Computed values

At the PW91 level, V$_{\mathrm{Mg}}^{0}$ (site 1 of 3) in Mg$_6$CdZnO$_8$ (P4/mmm) (relative to the pure elements, supercell of 32 atoms) (remark: doubtful: it includes the strain energy of another functional's geometry) shows a defect formation enthalpy ΔH$_f$ of 7.37 eV. According to WC, face-centered cubic ruthenium metal (111) (thickness t = 13.0 Å) has a density of states within about 0.2 eV of the Fermi energy of 1.259 states/eV per atom. According to PBEsol, Ti$_{\mathrm{Ta}}$ in γ-Ba$_4$Ta$_2$O$_9$ (P6$_3$/m) (sublattice concentration 1/4) has a substitution energy of 2.24 eV. According to PET-OMAD-S (machine-learned potential), Mg₄TeSSe₂ (P2/m) has a V/N of 20.9 A^3/atom. According to r²SCAN, the (10-11) surface of AgAl (R-3m) (10.2 Å film) (remark: doubtful: it includes the strain energy of another functional's geometry) has a surface energy σ of 0.91 J/m2. At the PBE+D3(BJ) level, V$_{\mathrm{Se}}^{0}$ in tungsten diselenide (P6$_3$/mmc) (24-atom supercell at -4.5% equibiaxial strain parallel to (0001), Se-rich growth conditions) shows a defect formation enthalpy ΔH$_f$ of 2.40 eV. At the PBEsol level, the (111) surface plane of cuprite (dicopper oxide) (thickness t = 9.8 Å) shows an ionization potential (IP) of 4.89 eV. Measurements on it find an ionisation energy of 5.78 eV ((111) face, 90 K, 6 eV laser photoemission). According to r2SCAN+D3(BJ), Sr$_2$ZrTiO$_6$ (I4/m) has a ΔH$_f$ of -3.56 eV atom⁻¹. According to PBE0@PBE, rock-salt AgCl (Fm-3m) has a calculated band-gap energy of 3.12 eV. As measured, AgCl (Fm-3m) has a band gap of 3.2 eV (298 K). At the HSE06@PBE level, NaInSeTe (100) (C2/m) (thickness t = 8.0 Å) shows a calculated band-gap energy of 2.63 eV. According to r²SCAN, V$_{\mathrm{S}}^{0}$ (next to 2 Nb and 1 W) in a sheet of NbW$_2$S$_6$ (relative to the pure elements, supercell of 27 atoms) has a defect formation enthalpy ΔH$_f$ of 3.16 eV. At the PBEsol level, the (11-20) surface of In3As2Sb (P3m1) (4.4 Å film) shows a surface energy σ of 0.40 J/m2.